- KLiPa2S5 [I4/mcm]: r2SCAN theoretical E$_g$ (direct) 0.23 eV, theoretical SOC-corrected band gap 0.00 eV
- RbVO(SO4)2 [P212121]: HSE06 theoretical E$_g$ (direct) 3.22 eV, theoretical SOC-corrected band gap 3.22 eV
- tetragonal Sr$_3$PbCl$_8$ [#139]: HSE06 theoretical E$_g$ (direct) 5.79 eV, theoretical SOC-corrected band gap 4.55 eV, theoretical lowest direct energy gap with spin–orbit effects 4.91 eV
- CrV(P2O7)2 [P1]: HSE06 theoretical E$_g$ (direct) 1.73 eV
- Na2BaPbO4 [I-42m]: HSE06 theoretical E$_g$ (direct) 3.08 eV, theoretical SOC-corrected band gap 3.08 eV, theoretical lowest direct energy gap with spin–orbit effects 3.09 eV
- orthorhombic CsCeScS$_5$ [#63]: r²SCAN+rVV10 theoretical E$_g$ (direct) 0.92 eV
- cubic PtO$_2$ (platinum dioxide) [#205]: HSE06 theoretical E$_g$ (direct) 1.59 eV, theoretical SOC-corrected band gap 1.05 eV, theoretical lowest direct energy gap with spin–orbit effects 1.58 eV [expt.: PtO2 (P-3m1): band gap 1.8 eV (nanostructure, quoted from Jin et al.)]
- monoclinic PaMo$_2$O$_8$ [#8]: HSE06 theoretical E$_g$ (direct) 1.73 eV